Simulation summary

HSE06+D3 predicts that AlSCl (P3m1) has a unit-cell parameter a of 3.624 Å, a lattice parameter c of 6.315 Å, a ρ of 2.184 g cm⁻³, an average nearest-neighbor distance of 2.150 Å and an average nearest-neighbor distance around S (CN = 3) of 2.300 Å. In the lab, AlSCl (orthorhombic) shows a density of 1.87 g/cm³. r2SCAN meta-GGA gives CuCsSe4 (P212121) a unit-cell parameter a of 5.565 Å, a unit-cell edge length b of 9.161 Å and a lattice parameter c of 14.25 Å. HSE06 hybrid DFT predicts that Ag2MgGeTe4 (I-42m) has a unit-cell parameter a of 6.341 Å, a lattice parameter c of 12.78 Å, a ρ of 5.319 g cm⁻³, an average nearest-neighbor distance of 2.683 Å and a smallest interatomic separation of 2.611 Å. r2SCAN meta-GGA gives an iodine-on-bromine substitution (site 1 of 2) in AgNa2SbBr6 (R3) (1 in 24) a unit-cell parameter a of 7.316 Å, a lattice parameter c of 19.69 Å, an average of the 4 shortest interatomic distances from the doping site of 3.059 Å and an atomic volume change ΔΩ/Ω_0 of 0.966 %. r2SCAN meta-GGA gives a tellurium-on-sulfur substitution in potassium dithiomolybdate (K2MoO2S2) (C2/c) (1 in 8) a unit-cell parameter a of 11.34 Å, a unit-cell edge length b of 7.119 Å, a lattice parameter c of 9.905 Å, an average distance from the dopant site to its nearest neighbor of 2.567 Å and an atomic volume change ΔΩ/Ω_0 of 3.357 %. r2SCAN meta-GGA predicts that an arsenic-on-sulfur substitution (site 3 of 3) in GaAg2S3 (Cc) (1 in 24) has a unit-cell parameter a of 6.798 Å, a unit-cell edge length b of 12.15 Å, a lattice parameter c of 6.712 Å, an average of the 4 shortest interatomic distances from the doping site of 2.505 Å and an atomic volume change ΔΩ/Ω_0 of 0.388 %. r2SCAN+D3(BJ) predicts that ordered Ga0.5Al0.5Te0.125Se0.875 (P3m1) has a unit-cell parameter a of 3.791 Å and a lattice parameter c of 32.68 Å. r2SCAN meta-GGA predicts that an yttrium-on-lanthanum substitution in HfLa3Sb5 (P63/mcm) (1 in 12) has a unit-cell parameter a of 9.633 Å, a lattice parameter c of 6.401 Å, an average of the 9 shortest interatomic distances from the doping site of 3.338 Å and an atomic volume change ΔΩ/Ω_0 of -0.781 %. r2SCAN meta-GGA predicts that AlTi3C (Cmcm) has a unit-cell parameter a of 3.111 Å, a unit-cell edge length b of 10.83 Å and a lattice parameter c of 8.526 Å. r2SCAN meta-GGA gives an iridium-on-magnesium substitution in güggenite (Cu2MgO3) (1 in 8) a unit-cell parameter a of 4.042 Å, a unit-cell edge length b of 9.426 Å, a lattice parameter c of 3.172 Å, an average of the 6 shortest interatomic distances from the doping site of 2.066 Å and an atomic volume change ΔΩ/Ω_0 of 1.134 %. r2SCAN meta-GGA gives a chromium-on-zinc substitution in zinc blende ZnS (1 in 16) a unit-cell parameter a of 5.399 Å, an average of the 4 shortest interatomic distances from the doping site of 2.385 Å and an atomic volume change ΔΩ/Ω_0 of 0.553 %. r2SCAN meta-GGA gives a silicon-on-germanium substitution in AuLaSrGe (F-43m) (1 in 8) a unit-cell parameter a of 7.581 Å, an average of the 8 shortest interatomic distances from the doping site of 3.273 Å and an atomic volume change ΔΩ/Ω_0 of -0.092 %. r2SCAN meta-GGA gives Ti5ZrC6 (C2/m) a unit-cell parameter a of 5.390 Å, a unit-cell edge length b of 9.335 Å and a lattice parameter c of 5.390 Å. r2SCAN meta-GGA gives Si substituting for As in In4P2AsSb (I-42m) (1 in 4) a unit-cell parameter a of 6.083 Å, a lattice parameter c of 12.34 Å, an average of the 4 shortest interatomic distances from the doping site of 2.588 Å and an atomic volume change ΔΩ/Ω_0 of -0.249 %. r2SCAN meta-GGA predicts that BiAu (Fm-3m) has a unit-cell parameter a of 5.885 Å, a ρ of 13.23 g cm⁻³, an average nearest-neighbor distance of 2.943 Å and a smallest interatomic separation of 2.943 Å. HSE06 hybrid DFT predicts that a silicon-on-bismuth substitution in BiAuK2 (Cmcm) (1 in 8) has a unit-cell parameter a of 10.63 Å, a unit-cell edge length b of 7.995 Å, a lattice parameter c of 6.722 Å, an average of the 2 shortest interatomic distances from the doping site of 2.403 Å and an atomic volume change ΔΩ/Ω_0 of -1.432 %. DFT (PBEsol) gives Fe4ScP2 (P42/mnm) a unit-cell parameter a of 6.795 Å, a lattice parameter c of 3.518 Å, a ρ of 6.752 g cm⁻³, an average nearest-neighbor distance of 2.275 Å and a smallest interatomic separation of 2.207 Å. Experimentally, it has a = 6.962 Å (X-ray diffraction). r2SCAN meta-GGA gives an yttrium-on-hafnium substitution (site 1 of 2) in Hf3Sr2BaO9 (P4/mmm) (1 in 6) a unit-cell parameter a of 4.173 Å, a lattice parameter c of 12.56 Å, an average of the 6 shortest interatomic distances from the doping site of 2.179 Å and an atomic volume change ΔΩ/Ω_0 of 2.884 %. r2SCAN meta-GGA gives ZrHf2Al4C6 (R3m) a unit-cell parameter a of 3.322 Å and a lattice parameter c of 48.95 Å. r2SCAN meta-GGA predicts that a phosphorus-on-zinc substitution in zinc metagermanate (ZnGeO3) (Pnma) (1 in 8) has a unit-cell parameter a of 5.187 Å, a unit-cell edge length b of 7.360 Å, a lattice parameter c of 5.021 Å, an average of the 4 shortest interatomic distances from the doping site of 1.938 Å and an atomic volume change ΔΩ/Ω_0 of 3.389 %. r2SCAN meta-GGA gives shandite Sn2Co3Se2 (R-3m) a unit-cell parameter a of 5.472 Å and a lattice parameter c of 14.01 Å. r2SCAN meta-GGA gives a hafnium-on-zirconium substitution (site 1 of 2) in NbTi3Zr2N6 (P3m1) (1 in 8) a unit-cell parameter a of 3.094 Å, a lattice parameter c of 15.24 Å, an average of the 6 shortest interatomic distances from the doping site of 2.215 Å and an atomic volume change ΔΩ/Ω_0 of -0.149 %. DFT (PBEsol) predicts that TiSn2O4 (P42/mbc) has a unit-cell parameter a of 8.478 Å and a lattice parameter c of 5.914 Å. Experimentally, it has a = 8.492, c = 5.923 Å (X-ray diffraction). r2SCAN meta-GGA predicts that a hafnium-on-titanium substitution in Nb3Ta2TiC3 (R3) (1 in 4) has a unit-cell parameter a of 5.400 Å, a lattice parameter c of 14.91 Å, an average of the 3 shortest interatomic distances from the doping site of 2.255 Å and an atomic volume change ΔΩ/Ω_0 of 0.898 %. HSE06 hybrid DFT gives laurionite-type SrHOI a unit-cell parameter a of 7.763 Å, a unit-cell edge length b of 4.252 Å, a lattice parameter c of 10.97 Å, a ρ of 4.248 g cm⁻³, an average nearest-neighbor distance of 1.861 Å and a smallest interatomic separation of 0.962 Å. Experimentally, SrHOI (Pnma) has a = 7.729 Å (synchrotron X-ray powder diffraction, on the paper's own axes). DFT (PBEsol) gives an iron-on-cobalt substitution (site 1 of 2) in Al16Co7Ti6 (Fm-3m) (1 in 7) a unit-cell parameter a of 11.67 Å, an average of the 8 shortest interatomic distances from the doping site of 2.395 Å and an atomic volume change ΔΩ/Ω_0 of 0.120 %. r2SCAN meta-GGA gives a gold-on-silicon substitution in triiron silicide (Fe3Si) (Fm-3m) (1 in 8) a unit-cell parameter a of 5.678 Å, an average of the 8 shortest interatomic distances from the doping site of 2.549 Å and an atomic volume change ΔΩ/Ω_0 of 3.033 %. DFT (PBEsol) gives Bi2LaSb2 (Cmcm) a unit-cell parameter a of 4.479 Å, a unit-cell edge length b of 27.45 Å, a lattice parameter c of 4.738 Å, a ρ of 9.128 g cm⁻³, an average nearest-neighbor distance of 3.258 Å and a smallest interatomic separation of 3.225 Å. r2SCAN meta-GGA predicts that a germanium-on-aluminum substitution (next to 6 Al, 4 Cu and 4 Rh) in Al3Cu2Rh (P4/mmm) (1 in 12) has a unit-cell parameter a of 3.033 Å, a lattice parameter c of 8.568 Å, an average of the 14 shortest interatomic distances from the doping site of 2.760 Å and an atomic volume change ΔΩ/Ω_0 of 0.642 %. r2SCAN meta-GGA gives AlGa2N3 (C2221) a unit-cell parameter a of 4.452 Å, a unit-cell edge length b of 13.36 Å, a lattice parameter c of 4.457 Å, a ρ of 5.221 g cm⁻³, an average nearest-neighbor distance of 1.908 Å and a smallest interatomic separation of 1.888 Å. HSE06 hybrid DFT gives a chlorine-on-bromine substitution (site 2 of 2) in CaHBr2 (P-1) (1 in 16) a unit-cell parameter a of 4.275 Å, a unit-cell edge length b of 7.407 Å and an average of the 3 shortest interatomic distances from the doping site of 2.763 Å. r2SCAN meta-GGA predicts that a cadmium-on-magnesium substitution (next to 4 Au, 4 Ir and 6 Mg) in Au2IrMg3 (P4/mmm) (1 in 12) has a unit-cell parameter a of 3.173 Å, a lattice parameter c of 9.927 Å, an average of the 14 shortest interatomic distances from the doping site of 2.972 Å and an atomic volume change ΔΩ/Ω_0 of 0.842 %.